When ZnSrO$_{2}$ (P3$_{1}$21) is calculated with HSE06, the calculated least direct gap is 3.85 eV and the calculated band gap with spin-orbit coupling is 3.85 eV. When ZnSrO2 (Pnma) is measured, the band gap is 3.95 eV (nanostructure, optical absorption edge). When a (10$\bar{1}$0) slab of PbAgTm (P$\bar{6}$2m) is calculated with r2SCAN, the surface energy is 1.08 J/m2. We ran r²SCANh on Ga$_{3}$Ir (P4$_{2}$/mnm) and found that its magnetic moment is 0.00 μB/atom. When AlPrO$_{3}$ (R$\bar{3}$c) is calculated with r²SCAN+rVV10, the bulk modulus is 211 GPa. We ran r2SCAN on CrMn6SnN2 (P4/mmm) and found that its bulk modulus is 105 GPa. We ran r²SCAN+rVV10 on the (201) surface of CuAsTe (Pnma) (remark: perhaps lowered by a distortion) and found that its surface energy is 0.52 J/m2. When LiPt7 (Fm-3m) (compare: mixture) is calculated with RPBE against the same mixture relaxed again, the energy in RPBE above the mixture of its competing phases is -33 meV per atom. We ran r2SCAN on SnGeTe2 (R3m) (no spin) and found that its formation energy is -0.13 eV/atom. We ran r2SCAN on a neutral N vacancy in HfTi3N4 (Pm-3m) (N-rich) and found that its formation energy is 2.80 eV. We ran r²SCAN, averaged at 300 K, over all directions on AlHg$_{2}$CuS$_{4}$ (I$\bar{4}$2m) and found that its mean hole mass is 2.44 mₑ. When a (20$\bar{1}$) slab of ZrZnCuTe$_{3}$ (C2/m) is calculated with r²SCAN+rVV10, the work function is 4.57 eV. When a neutral O vacancy in BeBaSiO$_{4}$ (Cm) is calculated with r2SCAN, the change of the net moment by a vacancy is 0.00 μB.